Compound	Symmetry	System	Method	Remark	Result	measured
sodium oxide NaO$_3$	P2$_1$	+1% uniaxial strain along [001]	PET-OMat-S (machine-learned potential)	-	lowest optical phonon at the zone centre (negative if imaginary) 87.16 cm⁻¹	-
Sr$_2$Bi$_3$ intermetallic	Immm	on the lattice of Ba2Bi3	r2SCAN	-	lowest optical phonon at the zone centre (negative if imaginary) 45.82 cm⁻¹	-
half-Heusler LiZnP	-	-	LDA	without LO-TO splitting	top optical phonon 390 cm-1	highest zone-centre phonon 363 cm⁻¹ (Raman scattering)
In$_2$GaAs$_2$Sb	P$\bar{3}$m1	-	PBEsol	-	theoretical band gap 0.00 eV	-
Nb3Co2Cu	P-3m1	+2% uniaxial strain along [11-20], other dimensions held	PBEsol	-	theoretical band gap 0.00 eV	-
KSr$_2$AsO	P4/mmm	-	r2SCAN+rVV10	-	energy of formation -1.72 eV/atom	-
V2Pb	I4/mmm	-	LDA	-	elastic constant C13 100.2 GPa; elastic constant C33 226.6 GPa; elastic constant C44 84.47 GPa; Poisson's ratio (Hill average) 0.291; longitudinal speed of sound in a polycrystal 4.824 km/s; transverse speed of sound in a polycrystal 2.618 km/s	-
Co$_4$P$_4$SeS$_3$	R3	+2.4% biaxial strain in the (10-10) plane	r2SCAN	-	lattice constant c 9.638 Å; density 5.279 g/cm³; mean distance to the nearest neighbour 2.211 Å; shortest distance from Co to its first shell of neighbours 2.215 Å; longest distance from Co to its first shell of neighbours 2.364 Å; strain normal to the (10-10) plane -1.016 %	-